DFT results

Crystal; Symmetry; Case; measured; Method; Calculated energy band gap [eV]
CdInLiSe3; Cm, No. 8; -; -; MN15-L; 1.68
In2S3; C2/m; on the lattice of Sn2S3; unstrained In2S3 (β, I41/amd): band gap 2.1 eV (indirect); optB86b-vdW; 0.49
Al6As3NP2; P3m1, No. 156; -; -; HSEsol; 0.77
InLa2Si; P4/mmm, No. 123; with the lattice vectors of La2InGa; -; PBEsol+D3(BJ); 0.00
B4N3P; Cm, No. 8; -0.5% isotropic strain within the (001) plane; -; B1WC; 1.77
F6InKNaRb; F-43m, No. 216; -; -; TM; 5.56
Rb2NaLiZn2O4; Cm; -; -; LDA; 1.59
lithium peroxide (LiO); P42/mnm, No. 136; under 5 GPa; LiO (P63/mmc) at ambient pressure: optical gap 3.0 eV (powder, 295 K, UV/Vis diffuse reflectance); HSE06; 5.60